DFT results

K2NiF4-type Ca2GeO4 in I4/mmm; PBEsol; crystal density 4.428 g/cc; mean nearest-neighbor separation 1.979 Å; lattice parameter a 3.738 Å; lattice parameter c 11.64 Å; shortest interatomic distance involving Ca 2.233 Å [experiment: density 4.42 g/cm³ (K2NiF4 type, 298 K, X-ray density, X-ray powder diffraction), a = 3.7, c = 11.88 Å (K2NiF4 type, 298 K, X-ray powder diffraction)]
MnFePtNi in P4mm, (110) plane strained biaxially by -0.8%; revTPSS; N(E) within ~0.2 eV of EF 0.643 states/eV per atom; average Fermi velocity 4.062 10⁵ m/s; spin polarization near the Fermi level -43.97 %; highest spin moment of any atom 3.528 Bohr magnetons
ordered ZrS1.5Se0.5 in P3m1; PBE+D3(BJ); arithmetic mean of the Voigt and Reuss shear moduli 27.92 GPa; VRH Young's modulus 67.86 GPa; second-order elastic constant C11 131.2 GPa; second-order elastic constant C12 26.07 GPa; second-order elastic constant C13 9.80 GPa
ordered Ga0.25Al0.75N in R-3m, (11-20) plane strained biaxially by -1.5%; PBE; lattice parameter c 28.15 Å; crystal density 5.025 g/cc; mean nearest-neighbor separation 2.021 Å; minimum first-shell distance around Al 2.009 Å; longest Al–X distance (X = first-shell neighbor) 2.042 Å; lattice strain perpendicular to the (11-20) planes 0.507 %
VSnS3Se in P3m1; PBE+D3(BJ); mean atomic volume 21 Å3/atom
Na12Au2CuAgO8 in Amm2, (001) plane strained biaxially by -2%; HSEsol; computed bandgap 3.0 eV
Si4Ge3 in C2/m; LAK; N(E) within ~0.2 eV of EF 0.282 states/eV per atom
tetragonal ZrO2, +1% uniaxial deformation along [110]; GLLB-SC; computed bandgap 7.1 eV [experiment: unstrained ZrO2 (tetragonal, P42/nmc): band gap 5.8 eV]
AgBiF4 in Cmmm; PBEsol; crystal density 6.067 g/cc; mean nearest-neighbor separation 2.281 Å; lattice parameter a 7.446 Å; b-axis lattice constant 7.765 Å; lattice parameter c 3.719 Å; average of the 6 shortest interatomic distances from the Bi site 2.287 Å
WSeTe in P63mc, -1.5% biaxial strain in the (0001) plane; PBE+D3(BJ); lowest zone-center optical phonon frequency (negative if imaginary) 28.35 cm-1; mean electronic dielectric constant ε∞ 15.24
ordered NiSi0.25Ge0.75 in Pm; PET-OMAD-S (machine-learned potential); mean atomic volume 13 Å3/atom
Li2ZrMoO4 in P-6m2, (0001) plane strained biaxially by -3%; MACE-MPA-0 (machine-learned potential); mean atomic volume 10 Å3/atom
L10 NiPt in P4/mmm, non-spin-polarized; r²SCAN; mean atomic volume 13 Å3/atom
Y2HfZrO7 in Cm; GW (G0W0 from PBE); computed bandgap 5.9 eV
Ag3Bi in Pm-3m; PET-OMAD-S (machine-learned potential); mean atomic volume 20 Å3/atom
Cd2MgS2Se in Imm2; PBEsol; mean atomic volume 25 Å3/atom
SnGe2 in C2/m, +3% biaxial strain in the (001) plane, other dimensions held; LDA; N(E) within ~0.2 eV of EF 0.087 states/eV per atom
Au3CuSn4 in C2/m, -2% biaxial strain in the (001) plane; LDA; N(E) within ~0.2 eV of EF 0.318 states/eV per atom; strain energy 7.455 meV/atom; avg. in-plane stress (+ = tension) -2.903 GPa
β-tridymite SiO2, (0001) plane strained biaxially by -2.4%; PBEsol; lattice parameter a 5.133 Å; lattice parameter c 8.743 Å; crystal density 2.001 g/cc; mean nearest-neighbor separation 1.593 Å; minimum first-shell distance around Si 1.590 Å; longest Si–X distance (X = first-shell neighbor) 1.608 Å [experiment: unstrained SiO2 (high tridymite, P63/mmc): density 2.2 g/cm³ (high-temperature form); unstrained SiO2 (α-tridymite (hexagonal), P63/mmc): a = 5, c = 8.26 Å (high-temperature hexagonal form)]
ordered Mg0.5Zn0.5Se0.5Te0.5 in R3m; PBE0@PBE; computed minimum vertical band gap 3.170 eV
demicheleite-(Cl) (BiSCl), biaxially strained by +1% in the (001) plane, cell otherwise fixed; r2SCAN+D3(BJ); me* 0.68 m_0
wurtzite SiC, hexagonal wurtzite as starting point; LAK; computed minimum vertical band gap 4.952 eV [experiment: SiC (cubic, F-43m): smallest direct gap 6.0 eV (300 K)]
ordered AlTe0.25Se0.5S0.25 in R3m; PET-OMat-S+D3(BJ) (machine-learned potential); bulk modulus K 28 GPa
KAgO in R3m; MACE-MPA-0 (machine-learned potential) (remark: without LO-TO splitting); top zone-centre optical mode 303 cm-1
GaB4P5 in Cm; HSE06@PBE; computed bandgap 1.2 eV
VTaC2 in P-6m2; r²SCAN; formation energy per atom -0.5 eV/atom
ordered Si0.5Ge0.5 in Imm2, biaxially strained by -2.25% in the (100) plane, cell otherwise fixed; PBEsol; mean nearest-neighbor separation 2.339 Å; minimum first-shell distance around Ge 2.363 Å; longest Ge–X distance (X = first-shell neighbor) 2.416 Å
WGe in P-6m2; PET-OMat-S (machine-learned potential); mean atomic volume 16 Å3/atom
Bi2Te2S in R-3m; r2SCAN+rVV10; computed bandgap 0.6 eV [experiment: band gap 0.22 eV (polycrystal, from the Seebeck coefficient against temperature)]
ordered Si0.5Ge0.375Sn0.125 in Pm, (001) plane strained biaxially by +1%; PBEsol; mean atomic volume 23 Å3/atom
ordered AlSe0.5S0.5 in Pmn2_1, -0.8% uniaxial deformation along [100]; PBE; computed minimum vertical band gap 1.824 eV
ordered W0.5Mo0.5Ni in Pmm2, biaxially strained by +1.6% in the (100) plane, cell otherwise fixed; PBEsol; N(E) within ~0.2 eV of EF 0.870 states/eV per atom; strain energy 11.92 meV/atom; avg. in-plane stress (+ = tension) 9.303 GPa